Calculated properties

Q: What does HSE06 hybrid DFT give for TaNbN (space group P4/nmm) (remark: doubtful: it includes the strain energy of another functional's geometry)?
A: The ΔEf is -0.8 eV atom⁻¹.

Task: estimate the r2SCAN meta-GGA result for SnGeSeTe (space group R-3m) (R-3m atomic arrangement with 12% mixed pairs).
Answer: ΔEf -0.2 eV atom⁻¹

When Cu2GeSe3 (Cc) is measured, the formation enthalpy is -0.3004 eV/atom (powder, 298 K, EMF with a solid Cu+ electrolyte).
Task: estimate the PET-OMat-S (machine-learned potential) result for copper germanium selenide (space group Cmc21).
Answer: ΔEf -0.2 eV atom⁻¹

Task: estimate the DFT (PBEsol) result for Al2Mg6Sr (space group P4/mmm).
Answer: ΔEf -0.1 eV atom⁻¹

Task: estimate the BEEF-vdW result for Fe2NbB4 (space group Immm) (remark: doubtful: it includes the strain energy of another functional's geometry).
Answer: ΔEf -0.5 eV atom⁻¹

Q: What does r2SCAN meta-GGA give for Ni8RhMo2 (space group C2/m)?
A: The ΔEf is 0.0 eV atom⁻¹.

Q: What does DFT (PBEsol) give for InAgAu4 (space group Cmmm)?
A: The ΔEf is -0.1 eV atom⁻¹.

Task: estimate the DFT (PBEsol) result for Al4NPSb2 (space group R3m).
Answer: ΔEf -0.1 eV atom⁻¹

Q: What does optPBE-vdW give for ScGe2BiSe5 (space group R3m)?
A: The ΔEf is -0.7 eV atom⁻¹.

Task: estimate the MS0 result for TiNbSb (space group I4mm).
Answer: ΔEf -0.4 eV atom⁻¹

Q: What does MACE-MPA-0 (machine-learned potential) give for Hf4Ru5In (space group P4/mmm)?
A: The ΔEf is -0.7 eV atom⁻¹.

Q: What does r2SCAN meta-GGA give for Ta6Hf2SiGe3 (space group C2)?
A: The ΔEf is -0.5 eV atom⁻¹.